Computed values

## hexagonal Sc₂N in P6₃mc, (112̄0) in-plane biaxial strain of +1.2%
r²SCAN results
cell volume per atom: 16.4 Å³ per atom

## trigonal barium disilicide, (101̄0) in-plane biaxial strain of +1.5%
SOGGA results
cell volume per atom: 24.5 Å³ per atom
observed: unstrained BaSi2 (P-3m1): volume = 25.20 Å³/atom (diffraction)

## TaNbPt2S6Se2 in Cm, -1.5% biaxial strain in the (001) plane
r2SCAN+D3(BJ) results
cell volume per atom: 19.1 Å³ per atom

## trigonal NbTiSe₄ in P3̄m1
rVV10 results
cell volume per atom: 22.6 Å³ per atom

## orthorhombic ZnCoSc in Imma
HSE06 results
cell volume per atom: 14.8 Å³ per atom

## monoclinic Y₅C in C2/m
SevenNet-l3i5 (machine-learned potential) results
cell volume per atom: 27.8 Å³ per atom

## Cu3Au-type Pt₃V, uniaxially strained by -1% along [111]
r²SCAN results
cell volume per atom: 14.7 Å³ per atom
observed: unstrained Pt3V (Pm-3m): volume = 14.59 Å³/atom (diffraction)

## trigonal Hg₄Cd₂STe₅ in P3m1, uniaxially strained by +1.5% along [11̄00]
PET-MAD-S 1.6 (machine-learned potential) results
cell volume per atom: 34.0 Å³ per atom

## zinc-blende magnesium selenide, (110) in-plane biaxial strain of -2.25%
WC results
cell volume per atom: 25.6 Å³ per atom

## orthorhombic NiP₂ (nickel diphosphide) in Pnnm
LDA results
cell volume per atom: 13.2 Å³ per atom
observed: NiP2 (C2/c): volume = 14.50 Å³/atom (diffraction)

## orthorhombic BS (boron monosulfide) in Fmm2
r2SCAN+D3(BJ) results
cell volume per atom: 13.8 Å³ per atom

## monoclinic ordered Sn₀.₅Ge₁.₅C in Cm, P = 8 GPa
PBEsol results
cell volume per atom: 15.2 Å³ per atom

## tetragonal AlBN₂ in P4̄m2
PBEsol results
cell volume per atom: 8.1 Å³ per atom

## CsGeSbI6 in P312
PET-OMAD-S (machine-learned potential) results
cell volume per atom: 48.3 Å³ per atom

## rhombohedral InGeSb in R3̄m
r²SCAN results
cell volume per atom: 31.2 Å³ per atom

## tetragonal MgTe₂ (magnesium ditelluride) in I4/mcm
PET-OMAD-S (machine-learned potential) results
cell volume per atom: 26.5 Å³ per atom
observed: MgTe2 (Pa-3): volume = 28.89 Å³/atom (diffraction)

## tetragonal SnGe₄C in I4̄m2
LDA results
cell volume per atom: 19.5 Å³ per atom

## tetragonal Zn₂La₂AsSbO₂ in P4mm, (001) in-plane biaxial strain of +2.4%
PBEsol results
cell volume per atom: 19.9 Å³ per atom

## rhombohedral In₆AuAg₂Ni₃ in R3̄
PET-OMat-S (machine-learned potential) results
cell volume per atom: 20.6 Å³ per atom

## ilmenite-type zinc metagermanate, (0001) in-plane biaxial strain of -2.4%
rigid-ion Morse (force field) results
cell volume per atom: 9.4 Å³ per atom

## orthorhombic ordered LiBeAs₀.₂₅P₀.₇₅ in Imm2
HSE12 results
cell volume per atom: 14.3 Å³ per atom

## trigonal CuSrLiF₆ in P312, uniaxially strained by +1.5% along [11̄00]
r2SCAN+D4 results
cell volume per atom: 13.1 Å³ per atom

## Sc5GaN6 in Pmmm
vdW-DF3-opt1 results
cell volume per atom: 11.0 Å³ per atom

## trigonal ScLiSTe in P3m1
r²SCAN results
cell volume per atom: 24.0 Å³ per atom

## rhombohedral Pb₃Sn in R3m
PET-OMat-S (machine-learned potential) results
cell volume per atom: 41.8 Å³ per atom

## tetragonal GaCdPt₂ in P4/mmm
WC results
cell volume per atom: 15.7 Å³ per atom

## rhombohedral Sc₂C₃N₆ in R3̄c
HSE06 results
cell volume per atom: 13.6 Å³ per atom

## monoclinic ordered MgS₀.₅Se₀.₂₅Te₀.₂₅ in Cm
PBEsol results
cell volume per atom: 20.2 Å³ per atom

## InO in I4/mmm
mBEEF results
cell volume per atom: 18.4 Å³ per atom

## orthorhombic ordered YHf₀.₅Ti₁.₅Ir₂ in C222, uniaxially strained by -1.6% along [100]
r²SCAN results
cell volume per atom: 19.7 Å³ per atom

## tetragonal In₇As₅Sb₂ in I4̄m2
GFN1-xTB (tight binding) results
cell volume per atom: 30.0 Å³ per atom

## cubic CaNaCs₂F₆ in Fm3̄m, P = 6 GPa
r²SCAN results
cell volume per atom: 16.2 Å³ per atom